{"formula": "NbMoC2 (niobium molybdenum carbide)", "sg": "P-6", "xc": "r2SCAN+D3(BJ)-ATM", "formation energy [eV/atom]": -0.2}
{"formula": "Co3Pd5 intermetallic", "sg": "P4/mmm", "xc": "HSE06", "density of states within about 0.2 eV of the Fermi level [states/eV per atom]": 0.367, "spin polarisation near the Fermi level [%]": -46.69, "largest spin moment on one atom [μB]": 2.439}
{"formula": "RuCo6 intermetallic", "sg": "C2/m", "case": "biaxially strained by +1% in the (100) plane, cell otherwise fixed", "xc": "PBEsol", "remark": "doubtful", "magnetic moment [μB/atom]": 1.4}
{"formula": "Co7AgNi2 intermetallic", "sg": "P3m1", "xc": "PBEsol", "formation energy [eV/atom]": 0.1}
{"formula": "cesium copper tribromide", "sg": "P6_3/mmc", "xc": "PBEsol", "remark": "doubtful", "formation energy [eV/atom]": -1.0}
{"formula": "ZrIrAs (zirconium iridium arsenide)", "sg": "P-43m", "xc": "r2SCAN+SOC", "volume [Å³/atom]": 20}
{"formula": "ZrIr", "sg": "Pmma", "xc": "PBEsol", "formation energy [eV/atom]": -0.8}
{"formula": "C9H7As3", "sg": "P-1", "case": "P = 2 GPa", "xc": "r2SCAN+D3(BJ)", "volume [Å³/atom]": 12}
{"formula": "Ag2GeS3", "sg": "Cc", "xc": "MN15", "calculated smallest direct gap [eV]": 3.107, "observed": "Ag2GeS3 (Cmc21): smallest direct gap = 2.13 eV (powder, UV-vis diffuse reflectance)"}
{"formula": "ScAlSi2 (scandium aluminum silicide)", "sg": "P-3m1", "xc": "LDA", "bulk modulus [GPa]": 95}
{"formula": "SrV2MoO8 (strontium vanadium molybdenum oxide)", "sg": "C2/m", "case": "biaxially strained by -2.25% in the (010) plane, cell otherwise fixed", "xc": "PBEsol", "remark": "doubtful", "energy relative to the unstrained cell [meV/atom]": 7.638, "mean in-plane stress, positive in tension [GPa]": -3.582}
{"formula": "PbSnBi2 intermetallic", "sg": "I-42d", "xc": "r2SCAN", "density [g/cm³]": 7.069, "mean distance to the nearest neighbour [Å]": 3.010, "lattice constant a [Å]": 7.250, "lattice constant c [Å]": 13.30, "mean distance from the Pb site to its 4 nearest neighbours [Å]": 3.154}
{"formula": "CIN", "sg": "Pmmn", "xc": "LDA", "calculated band gap [eV]": 4.1}
{"formula": "CrNi3 intermetallic", "sg": "P6_3/mmc", "xc": "MACE-MPA-0 (machine-learned potential)", "remark": "not the ground state", "volume [Å³/atom]": 11}
{"formula": "Ba3Lu2Se6 (barium lutetium selenide)", "sg": "I4/mmm", "xc": "vdW-DF-C09", "volume [Å³/atom]": 32}
{"formula": "Pb2Zn3S4Se", "sg": "R3m", "xc": "r2SCAN", "density [g/cm³]": 5.386, "mean distance to the nearest neighbour [Å]": 2.488, "lattice constant a [Å]": 3.946, "lattice constant c [Å]": 56.10, "mean distance from the Zn site to its 4 nearest neighbours [Å]": 2.389}